First-principles data

Within HSE06, orthorhombic ordered Sn₀.₂₅Si₀.₂₅Ge₀.₅ (space group Pmm2) (P = 1.5 GPa) is found to have a volume of 24.4 Å³/atom.

orthorhombic YPdCdGe₂ (space group F222) was studied in AM05, where its volume equals 19.0 Å³/atom.

cubic Rh₇Al (space group Fm3̄m) was studied in OFR2, where its volume equals 13.5 Å³/atom.

Within PBEsol, calcite calcium carbonate is found to have a volume of 12.2 Å³/atom. Experiment gives it a volume of 12.27 Å³/atom (diffraction).

Within PBEsol, trigonal RaInO₆I (space group P312) is found to have a volume of 16.7 Å³/atom.

monoclinic GeIBr₂ (space group C2/m) (P = 4 GPa) was studied in r²SCAN+D3(BJ), where its volume equals 30.2 Å³/atom.

orthorhombic TiMoAl₂ (space group Imm2) was studied in r2SCAN, where its volume equals 15.5 Å³/atom.

Within HISS+SOC, orthorhombic Au₃Cu₅ (space group Cmmm) (-1.2% (001) biaxial strain) is found to have a volume of 13.9 Å³/atom.

rhombohedral aluminium carbide was studied in PET-MAD-S 1.6 (machine-learned potential), where its volume equals 11.5 Å³/atom. Measurements on it find a volume of 11.42 Å³/atom (diffraction).

Within PET-MAD-S 1.6+D3(BJ) (machine-learned potential), Cs2YLuS4 (space group P-3m1) is found to have a volume of 27.8 Å³/atom.

BaInSiH (space group P3m1) was studied in r2SCAN, where its volume equals 23.4 Å³/atom.

tetragonal Ba₂PdH₄ (space group I4/mmm) was studied in LAK, where its volume equals 18.9 Å³/atom.

Within PBEsol, tetragonal CaScSe₂ (space group P4/mmm) is found to have a volume of 22.1 Å³/atom.

tetragonal MgRhZn (space group I4mm) was studied in PET-OMAD-S (machine-learned potential), where its volume equals 14.7 Å³/atom.

Mg2CuAlSe4 (space group I-42m) was studied in HSE06, where its volume equals 24.1 Å³/atom.

BaHfV2O8 (space group P-3m1) was studied in BEEF-vdW, where its volume equals 17.2 Å³/atom.